First-principles data

compound	space group	case	theory	remark	result	experiment
tetragonal BaGe2P2	No. 105	-	r²SCAN with spin–orbit coupling	The undoped crystal's own electrons and holes change the coefficient by 10 μV/K or more up to 10¹⁸ per cm³ at 900 K, and the second set's often at heavier doping and lower temperature too. Those values hang on the gap, and on giving electrons and holes the same relaxation time. r2SCAN usually makes a gap too narrow. HSE06 gives these bands a gap of 1.25 eV	600 K intrinsic carrier concentration 7.8e+15 per cm³; 900 K intrinsic carrier concentration 3e+17 per cm³	-
triclinic FeS2O6 (iron(II) dithionate)	No. 2	-	r²SCAN+U and HSE06	-	ε_∞ 2.59; ε_ion 3.30; index of refraction (n) 1.61; optical birefringence 0.107; electronic zero-frequency reflectivity R(0) 0.054; electronic polarizability 10.7 Å³ per formula unit	-
orthorhombic FeAl2	No. 70	absolute temperature 600 K	DFT-r2SCAN	-	κ_L,a 7.3 W/m-K; κ_lat (b axis) 7.0 W/m-K; c-axis lattice thermal conductivity 7.9 W/m-K	-
Cu3Mg(OH)6Cl2	P-3m1	-	r²SCAN+rVV10	-	root-mean-square displacement of copper along the c axis at 298 K 0.117 Å; 298 K rms displacement ⟨u_⊥c²⟩^(1/2) of copper atoms 0.083 Å; root-mean-square displacement of magnesium along the c axis at 298 K 0.115 Å; 298 K rms displacement ⟨u_⊥c²⟩^(1/2) of magnesium atoms 0.081 Å; root-mean-square displacement of oxygen along the c axis at 298 K 0.103 Å; 298 K rms displacement ⟨u_⊥c²⟩^(1/2) of oxygen atoms 0.090 Å	-
LaCoGe2	Cmcm	-	DFT-r2SCAN	-	La phonon band center 111 1/cm; Co phonon band center 178 1/cm; Ge phonon band center 153 1/cm	-
monoclinic BaAl2TeO6	No. 15	absolute temperature 600 K	DFT-r2SCAN	-	lattice thermal conductivity κ_L 2.1 W/m-K; κ_L (isotopically pure) 2.1 W/m-K; lattice thermal conductivity at a crystallite size of 100 nm 1.8 W/m-K; thermal diffusivity of the lattice 0.81 mm²/s; volumetric heat capacity at constant volume 2.53 MJ/(m³ K); anharmonic linewidth/frequency (heat-capacity-weighted, %) 4.4	-
hexagonal Ba3Fe2PtO9	No. 186	-	PBEsol+U	signs depend on the cell's orientation	piezoelectric coefficient e15 0.47 C/m2; piezoelectric coefficient e31 0.41 C/m2; piezoelectric coefficient e33 0.59 C/m2	-
monoclinic CaCuMnTe3	No. 11	absolute temperature 300 K	r²SCAN+rVV10	metallic, and in good metals electrons carry most of the heat; the lattice part leaves out scattering by electrons, so may be too high	a-axis lattice thermal conductivity of a single 100 nm grain 0.58 W/m-K; lattice thermal conductivity along the b axis within a single 100 nm grain 1.3 W/m-K; c-axis lattice thermal conductivity of a single 100 nm grain 0.62 W/m-K	-
tetragonal yttrium oxyfluoride	-	conduction-band electrons	r²SCAN with spin–orbit coupling	-	max. power factor/τ (T = 300 K) 18 ×10¹⁰ W/(m K² s); max. power factor/τ (T = 600 K) 51 ×10¹⁰ W/(m K² s); max. power factor/τ (T = 900 K) 74 ×10¹⁰ W/(m K² s)	-
tetragonal BaBe2N2	No. 140	-	DFT-r2SCAN	-	ω_LO,max 1036 1/cm	-
CsNdO2	P63/mmc	holes	r²SCAN with spin–orbit coupling	-	Seebeck coefficient S at T = 600 K and doping concentration 1e+18 cm⁻³ 846 μV/K; Seebeck coefficient S at T = 600 K and doping concentration 1e+19 cm⁻³ 648 μV/K; Seebeck coefficient S at T = 600 K and doping concentration 1e+20 cm⁻³ 450 μV/K; Seebeck coefficient S at T = 600 K and doping concentration 1e+21 cm⁻³ 258 μV/K	-
monoclinic Sr4BiO7	No. 4	-	DFT-r2SCAN	-	√⟨u²⟩ per Cartesian component for Sr at 298 K 0.089 Å; √⟨u²⟩ per Cartesian component for Bi at 298 K 0.065 Å; √⟨u²⟩ per Cartesian component for O at 298 K 0.108 Å	-
monoclinic Ba8In8O19	No. 8	conduction-band electrons	HSE06 with spin–orbit coupling	-	Seebeck coefficient S at T = 900 K and doping concentration 1e+18 cm⁻³ -556 μV/K; Seebeck coefficient S at T = 900 K and doping concentration 1e+19 cm⁻³ -360 μV/K; Seebeck coefficient S at T = 900 K and doping concentration 1e+20 cm⁻³ -173 μV/K; Seebeck coefficient S at T = 900 K and doping concentration 1e+21 cm⁻³ -27 μV/K	-
tetragonal Cu2GaAlTe4	No. 82	-	r²SCAN+rVV10 and r²SCAN	-	second-order elastic constant C11 82.0 GPa; second-order elastic constant C12 46.1 GPa; second-order elastic constant C13 46.9 GPa; second-order elastic constant C33 81.8 GPa; second-order elastic constant C44 37.2 GPa; second-order elastic constant C66 37.1 GPa	-
hexagonal Rb2ThF6	No. 189	-	DFT-r2SCAN	-	phonon contribution to the Helmholtz free energy (T = 50 K) 37 meV atom⁻¹; phonon contribution to the Helmholtz free energy (T = 100 K) 34 meV atom⁻¹; phonon contribution to the Helmholtz free energy (T = 200 K) 16 meV atom⁻¹; phonon contribution to the Helmholtz free energy (T = 298 K) -11 meV atom⁻¹; phonon contribution to the Helmholtz free energy (T = 600 K) -137 meV atom⁻¹; phonon contribution to the Helmholtz free energy (T = 1000 K) -363 meV atom⁻¹	-
monoclinic SrSnGeO5	No. 15	-	DFT-r2SCAN	-	Sr phonon band center 137 1/cm; Sn phonon band center 212 1/cm; Ge phonon band center 301 1/cm; O phonon band center 451 1/cm	-
Al2(PO4)(OH)3	C2/m	holes	r²SCAN with spin–orbit coupling	-	Seebeck coefficient S at T = 300 K and doping concentration 1e+18 cm⁻³ 713 μV/K; Seebeck coefficient S at T = 300 K and doping concentration 1e+19 cm⁻³ 515 μV/K; Seebeck coefficient S at T = 300 K and doping concentration 1e+20 cm⁻³ 318 μV/K; Seebeck coefficient S at T = 300 K and doping concentration 1e+21 cm⁻³ 130 μV/K	-
Rb3Sc3ThTe8	R-3m	at 300 K	r²SCAN+rVV10	-	median free path ℓ of the phonons that carry heat 16 nm; κ-weighted median phonon speed 1.5 km/s; median τ of heat-carrying phonons 12 ps	-
scheelite-type yttrium orthovanadate	No. 88	-	DFT-r2SCAN	-	energy above hull (E_hull) 24 meV atom⁻¹; cohesive energy (E_coh) 6.63 eV atom⁻¹; density 4.78 g/cm³	YVO4 (I41/amd): density = 4.22 g/cm³ (298 K)
monoclinic AgCuPtO4	No. 12	absolute temperature 300 K	DFT-r2SCAN	-	frequency at 50% cumulative lattice thermal conductivity 54 1/cm; frequency at 90% cumulative lattice thermal conductivity 201 1/cm	-
tetragonal SrCaGa2N2	No. 99	-	DFT-r2SCAN	-	shortest Ga–N bond length 1.84 Å; shortest Sr–N bond length 2.52 Å; shortest Ca–N bond length 2.53 Å	-
CaCu5-type EuCu5	-	-	DFT-PBEsol	-	intrinsic resistivity at 300 K 11.0 μΩ-cm	resistivity = 10 μΩ cm (single crystal, along c, 295 K, current along [0001])
tetragonal Ti2Ni2AlSb	No. 122	-	r²SCAN with spin–orbit coupling	The undoped crystal's own electrons and holes change the coefficient by 10 μV/K or more up to 10¹⁹ per cm³ at 600 K and up to 10²⁰ at 900 K, and the second set's often at heavier doping and lower temperature too. Those values, of which some even have their sign reversed, hang on the gap, and on giving electrons and holes the same relaxation time. HSE06 gives these bands a gap of 0.79 eV	S_undoped(600 K) -326 μV/K; S_undoped(900 K) -269 μV/K	-
half-Heusler HfIrSb	No. 216	-	r²SCAN with spin–orbit coupling	-	undoped electrical conductivity over relaxation time at 600 K 4.3e-05 ×10¹⁸ per Ω m s; undoped electrical conductivity over relaxation time at 900 K 0.0035 ×10¹⁸ per Ω m s	-